DFT results

| crystal | symmetry | system | method | remark | result | experiment |
|---|---|---|---|---|---|---|
| Cd2Pb4S3Se3 | #12 | (010) slab, 12.4 Å slab | PBEsol | - | ionisation energy 4.55 eV | - |
| TaWSe2Te2 | P3m1 | neutral Te vacancy (site 3 of 4), 36-atom cell, from the pure elements | MACE-MPA-0 (machine-learned potential) | doubtful: it includes the strain energy of another functional's geometry | formation enthalpy 2.08 eV | - |
| SnCuBa | #12 | - | SevenNet-0 (machine-learned potential) | doubtful: it relaxed to a cell whose proportions differ from the given one's by over 8% | G_Hill 13.73 GPa; VRH Young's modulus 35.92 GPa; Hill-averaged Poisson ratio 0.308; vL (polycrystal) 2.827 km/s; transverse elastic wave velocity in the polycrystal 1.488 km/s; ΘD (elastic) 162.1 K | - |
| Ga2Zn3Si3N8 | #35 | Sb-on-Zn substitution (Sb_Zn) (4-fold site), on 1 of 6 sublattice sites | r²SCAN+D3(BJ)-ATM | doubtful: the run may have ended in a false, metastable or unconverged electronic or spin state | net spin magnetisation per cell 0.000 Bohr magnetons; max. atomic spin moment ms 0.000 Bohr magnetons | - |
| CuPdHf | #107 | - | PBEsol | - | electronic density of states near the Fermi level (within about 0.2 eV) 0.397 states/eV per atom; average band velocity magnitude at EF 4.937 10⁵ m/s | - |
| Sb2SeTe2 | #2 | - | LDA | doubtful: the gap is so narrow that the bands may be crossed or inverted | calculated E_gap 0.05 eV | Sb2SeTe2 (alloy, R-3m): band gap 0.42 eV (98 K, FTIR) |
| ordered In0.5Ga0.5S | #15 | - | HISS | doubtful | mh* (harmonic average over directions) 0.331 m_e | - |
| Pd4Mo4VTi3 | #107 | - | PBEsol | - | vL (polycrystal) 5.845 km/s; transverse elastic wave velocity in the polycrystal 2.993 km/s; ΘD (elastic) 405.5 K | - |
| Al5RhTi | #123 | neutral vacancy on the Al sublattice (V_Al) (12-fold site), supercell size: 28 atoms | PBEsol | - | electronic density of states near the Fermi level (within about 0.4 eV) 0.393 states/eV per atom | - |
| Lu4Ca3O9 | #146 | neutral interstitial Lu (Lu_i), 32-atom supercell, referenced to the pure elements | PBEsol | doubtful | formation enthalpy 1.78 eV | - |
| Ti2TaMo2 | R-3m | - | MACE-MPA-0 (machine-learned potential) | - | cell volume per atom 16.4 Å3/atom | - |
| fluorite PaO2 | - | (311) slab, 8.1 Å slab | r2SCAN | - | specific surface energy 1.92 J m-2 | - |